Simulation summary

compound	space group	experimental value	theory	result
SrY2Se4	P2/m, #10	-	r²SCAN+rVV10, averaged at 300 K	average effective mass of holes 0.83 mₑ
SrCdZnO3	Cmcm, #63	-	r²SCAN, averaged at 300 K	average effective mass of holes 1.27 mₑ
Sb2AsS2	C2/m, #12	-	r²SCAN+D4, averaged at 300 K	average effective mass of holes 0.35 mₑ
Bi(OH)S	P21	-	r²SCAN+D4, averaged at 300 K	average effective mass of holes 0.78 mₑ
LiAsTe2	Fd-3m, #227	-	r²SCAN, averaged at 300 K	average effective mass of holes 0.37 mₑ
InCrO3	R3c, #161	-	r²SCAN+U+rVV10, averaged at 300 K	average effective mass of holes 3.32 mₑ
rhombohedral CuI	R-3m, #166	CuI (F-43m): hole mass 1.4 m_e (from emission band temperature shift, exciton-electron collision emission)	r²SCAN, averaged at 300 K	average effective mass of holes 1.39 mₑ
BiOAt	R-3m	-	r²SCAN+rVV10, averaged at 300 K	average effective mass of holes 0.90 mₑ
delafossite CuAlO2	R-3m, #166	hole mass 0.6 m_e (delafossite 3R, single crystal, in the basal plane, 300 K, ARPES)	r²SCAN, averaged at 300 K	average effective mass of holes 2.39 mₑ
InCrGeS4	P2/m, #10	-	r²SCAN, averaged at 300 K	average effective mass of holes 0.48 mₑ
cubic LiZnSb	-	-	r²SCAN, averaged at 300 K	average effective mass of holes 0.23 mₑ
Mg4ScPS4	Pm, #6	-	r²SCAN, averaged at 300 K	average effective mass of holes 0.44 mₑ
GaSeCl	Pnnm, #58	-	r²SCAN+rVV10, averaged at 300 K	average effective mass of holes 2.26 mₑ
Mg5CdTe2O12	P1, #1	-	a calculation of effective masses (r²SCAN on PBE0's structure, without spin-orbit coupling)	average effective mass of holes 4.86 mₑ; minimum eigenvalue of the hole effective-mass tensor 3.47 mₑ; mh* along the heaviest direction 13 mₑ; m*_DOS,h 5.91 mₑ; energy separation between the highest and second-highest valence bands at the VBM k-point 0.29 eV; minimum VB1–VB2 splitting over states near the VBM 0.04 eV
KHf2N3	I4/mmm, #139	-	PBE, averaged at 300 K	average effective mass of holes 0.592 mₑ
Sr2Sn	Pnma, #62	-	r²SCAN+rVV10, averaged at 300 K	average effective mass of holes 0.46 mₑ
Sr3In2As4	C2/c, #15	-	r²SCAN+rVV10, averaged at 300 K	average effective mass of holes 0.32 mₑ
KSn2I5	I4/mcm, #140	-	r²SCAN+rVV10, averaged at 300 K	average effective mass of holes 1.65 mₑ
WMoTe4	P-6m2	-	r²SCAN, averaged at 300 K	average effective mass of holes 0.77 mₑ
Al2Te5	C2/m, #12	-	r²SCAN+rVV10, averaged at 300 K	average effective mass of holes 0.51 mₑ
CuGaCl4	P-42c, #112	-	r²SCAN, averaged at 300 K	average effective mass of holes 18.19 mₑ
NbWHSe4	P-6m2, #187	-	r²SCAN, averaged at 300 K	average effective mass of holes 1.47 mₑ
MgInS2Br	R-3m	-	r²SCAN, averaged at 300 K	average effective mass of holes 2.66 mₑ
Sr2Mg2CuP3	P6_3/mmc, #194	-	r²SCAN, averaged at 300 K	average effective mass of holes 0.451 mₑ